Computed values

Within PBEsol, BaRhSb2 (space group Cmcm) (face: (0 1 0)) is found to have a surface energy of the most stable (010) termination of 0.51 J/m² and a work function of the most stable (010) termination of 1.80 eV.
Within r²SCAN+rVV10, LiMgVO4 (space group Cmcm) is found to have a computed electronic band gap of 3.77 eV. Measurements on LiMgVO4 (Cmcm) find a band gap of 3.43 eV (powder, UV-Vis diffuse reflectance).
Within r2SCAN, the YGeTe3(001) surface (space group P2_1/m) is found to have a surface energy of 0.05 J/m².
Within r²SCAN+rVV10, Pb7SnTe8 (space group Fm-3m) is found to have a net magnetic moment μ of 0.00 μB per atom.
Within r2SCAN, Mg14ZnAl (space group P-6m2) is found to have a computed electronic band gap of 0.00 eV.
Within r2SCAN, the (211) surface of Pb15MgTe16 (space group Im-3m) is found to have a surface energy of 0.32 J/m².
Within r2SCAN, BaLaTi2O6 (space group P4/mmm) is found to have a heat of formation of -3.50 eV atom⁻¹.
rubidium polyphosphate (space group P2_1/c) was studied in HSE06, where its computed min. direct gap equals 7.14 eV and its computed band gap including spin-orbit coupling equals 7.14 eV.
Within r2SCAN, ferroelectric lithium metaniobate (space group R3c) is found to have a computed electronic band gap of 4.00 eV. Experiment gives it a band gap of 4.0 eV (approximate).
tetragonal cupric chromite (space group I4_1/amd) was studied in r2SCAN, where its maximum on-site magnetic moment equals 2.30 μB, its magnetic polarization J equals 0.00 T and its E(lowest non-FM order) − E(FM) equals -2 meV per magnetic atom. Measurements on it find an ordered moment of 2.61 μB (for Cr, the total of its ferrimagnetic and antiferromagnetic components, at 2 K, by neutron diffraction, on a powder) and a saturation moment per atom of 0.071 μB (tetragonally distorted normal spinel).
La5GeS4 (space group I4/m) was studied in r²SCAN+rVV10, where its modulus of elasticity in shear equals 44 GPa and its tensile modulus equals 111 GPa.
Within r2SCAN, the RuSi26C27(110) surface (space group F-43m) is found to have a WF of 5.02 eV.
Y5Tl2Te2 (space group Cmce) was studied in r2SCAN, where its K_0 equals 62 GPa.
PbSn2As2 (space group R-3m) was studied in r²SCAN+rVV10, where its net magnetic moment μ equals 0.00 μB per atom.
Within r²SCAN+rVV10, K2HgSnTe4 (space group I-42m) (temperature: 300) is found to have a lattice thermal conductivity along the most conductive direction at room temperature (BTE, r2SCAN) of 1.11 W/m·K, an isotope-pure κ_ph at room temperature, averaged over directions (BTE, r2SCAN) of 0.74 W/m·K, a Γ_4ph/Γ_total of heat-carrying phonons at room temperature (r2SCAN, BTE) of 12.6 %, a phonon mean free path at which the normalized cumulative κ_L reaches 0.5 (BTE with r2SCAN, T = 300 K) of 13.8 nm, a r2SCAN-BTE κ_l ∥ a at room temperature of 0.55 W/m·K and a κ_lat,b (300 K, BTE, r2SCAN) of 0.55 W/m·K.
Within r2SCAN, rubidium metavanadate (space group Pbcm) is found to have a cell volume per atom of 17.2 Å³ per atom. As measured, RbVO3 (Pbcm) has a volume of 17.18 Å³/atom (diffraction).
the Li2Ga2GeS6(011) surface (space group Fdd2) was studied in r2SCAN, where its surface energy equals 0.41 J/m².
Within r²SCAN+rVV10, Ta4MoS10 (space group Cm) (anion: S) is found to have a reaction energy for hydrolysis to H2S of -0.74 eV per H₂O.
Within the study of a defect (r²SCAN, along one configuration coordinate), the Cr_Ag defect in tetragonal silver indium disulfide is found to have a FWHM of the defect emission band at room temperature of 0.24 eV and a total Huang-Rhys (HR) factor of the defect centre of 7.9.
The neutral v_O defect in Ba5V5O14 (space group P-3m1) (oxygen chemical potential at its upper limit) was studied in r2SCAN, where its formation enthalpy equals 5.31 eV.
CuVO(SeO3)2 (space group P21/c) was studied in r²SCAN+U+rVV10, where its modulus of elasticity in shear equals 26 GPa and its tensile modulus equals 65 GPa.
Within r2SCAN, HoTaN2 (space group Pnma) is found to have a crystallographic density D_x of 12.55 g/cm^3, an energy above the convex hull of competing phases of 18 meV/atom and a DOS(E_F) of 0.10 per eV per atom.
ZrTi2N (space group Cmmm) was studied in r²SCAN, quasi-harmonic to first order, where its r2SCAN-calculated average linear thermal expansivity at room temperature equals 5.9 ppm/K, its average linear thermal expansion coefficient from 300 to 1000 K calculated with r2SCAN equals 6.8 ppm/K, its average Grüneisen parameter at room temperature (r2SCAN) equals 1.13 and its (∂P/∂T)_V at room temperature (r2SCAN) equals 2.57 MPa/K.
Within r²SCAN+rVV10, CsNaTe (space group P4/nmm) is found to have a crystallographic density D_x of 3.97 g/cm^3, an energy above the convex hull of competing phases of -51 meV/atom and an energy of cohesion of 2.71 eV atom⁻¹.